Computed values

According to LDA (VWN), LiCl in #139 has a conduction-band effective mass of 0.52 m₀. At the GGA-PBEsol level, beta-Cu₂P₂O₇ (+1% biaxial strain in the (100) plane) (remark: not the ground state) shows a calculated energy gap of 0.0 eV. According to optB88-vdW, CuAu-ordered Ga₂SbAs (-1.6% biaxial strain in the (100) plane) has an average volume per atom of 27 Å³/atom. At the GGA-PBEsol level, TiZrBa₂O₆ in #225 shows an average volume per atom of 14 Å³/atom. At the r²SCAN level, Li3Ag3Sn2 in Pmm2 shows a N(E) within ~0.2 eV of EF of 0.251 states/eV per atom. According to rev-vdW-DF2, HfNb2N3 in P2/m (remark: doubtful: it includes the strain energy of another functional's geometry) has a heat of formation of -1.4 eV/atom. At the GGA-PBEsol level, AuAgS in #63 (+1.5% biaxial strain in the (001) plane) shows a cell length a of 4.528 Å, a lattice parameter b of 7.282 Å, a lattice parameter c of 7.294 Å, a ρ of 9.304 g/cm³, a mean nearest-neighbour distance of 2.396 Å and a minimum distance from Ag to its nearest neighbors of 2.410 Å. When unstrained AuAgS (petrovskaite) is measured, the density is 9.44 g/cm³ (X-ray density). At the GGA-PBEsol level, a two-dimensional crystal of MgCuAsBr shows a calculated energy gap of 0.0 eV. At the GGA-PBE level, a two-dimensional crystal of MoS₂ (on the lattice of VS2) shows a calculated energy gap of 0.0 eV. At the GGA-PBE level, GeSi4C in Imm2 (remark: doubtful) shows a N(E) within ~0.2 eV of EF of 0.040 states/eV per atom. At the GGA-PBE level, La₂O₃ in #164 (on the lattice of Gd2O3) shows a mean nearest-neighbour distance of 2.335 Å and an average distance from the La site to its 7 nearest neighbors of 2.427 Å. At the Stillinger-Weber (force field) level, 10H-ZnS in P63mc (+1.2% uniaxial strain along [0001]) shows an average volume per atom of 20 Å³/atom. Experiment gives unstrained ZnS (10-layer polytype, P63mc) a volume of 19.76 Å³/atom (diffraction). According to GGA-PBE, Zr₃HfO₈ in #15 (remark: doubtful) has a mh* (harmonic average over directions) of 1.191 m₀. At the GGA-PBE level, ZrNi4P2 in P42/mnm shows a cell length a of 6.928 Å and a lattice parameter c of 3.576 Å. According to GGA-PBEsol, GaSc₆N₇ in #71 (+1% biaxial strain in the (001) plane, other dimensions held) has a mean nearest-neighbour distance of 2.219 Å, a minimum distance from Ga to its nearest neighbors of 2.185 Å and a longest Ga bond length in the first coordination shell of 2.256 Å. At the SevenNet-l3i5 (machine-learned potential) level, paraelectric TaLiO₃ shows a heat of formation of -2.7 eV/atom. In experiments on TaLiO3 (rhombohedral, R3c), the formation enthalpy is -1416 kJ/mol, or -2.935 eV/atom (powder, 298 K, oxide melt solution calorimetry with thermochemical cycle).